Computed values

Q: What does PET-MAD-S 1.6+D3(BJ) (machine-learned potential) give for S7SeSn3Zr [P3m1] (shear strain of +1.12% between the [11-20] and [1-100] directions) (remark: without LO-TO splitting)?
A: The top optical phonon is 363 cm-1.

Q: What does PBEsol give for AgAuCuSbTe4 [P222] (remark: without LO-TO splitting)?
A: The top optical phonon is 157 cm-1.

Task: estimate the PBEsol result for the copper gallium iodide CuGaI4 [I-4] (at 2 gigapascals) (remark: without LO-TO splitting).
Answer: top optical phonon 217 cm-1

Task: estimate the SG4 result for hcp Pd [P63/mmc] (remark: without LO-TO splitting).
Answer: top optical phonon 226 cm-1

Task: estimate the PBEsol result for the cobalt silicide CoSi [C2/m] (remark: doubtful: it relaxed to a cell whose proportions differ from the given one's by over 8%; without LO-TO splitting).
Answer: top optical phonon 432 cm-1
In experiments on CoSi (B20 cubic, P213), the highest zone-centre phonon is 423.4 cm⁻¹ (single crystal, 40 K, inelastic neutron scattering).

Task: estimate the MACE-MPA-0+D3(BJ) (machine-learned potential) result for ordered Cd0.2Zn0.8S0.4Te0.6 [R3m] (+1.6% biaxial strain parallel to (10-10), zero out-of-plane strain) (remark: without LO-TO splitting).
Answer: top optical phonon 283 cm-1

Q: What does r²SCAN give for the cesium potassium thallium hydride CsK2Tl2H5 [C2/m] (remark: without LO-TO splitting)?
A: The top optical phonon is 770 cm-1.

Q: What does r²SCAN give for AsCsK2O4 [I-42m] (at 5 gigapascals) (remark: without LO-TO splitting)?
A: The top optical phonon is 819 cm-1.